crystal	space group	functional	computed smallest valence-to-conduction band gap at the same k-point [eV]	lab value
hexagonal BN	P-6m2, no. 187	LDA	4.273	BN (hexagonal layered, P63/mmc): smallest direct gap = 6.36 eV (film, 300 K, photocurrent excitation spectroscopy)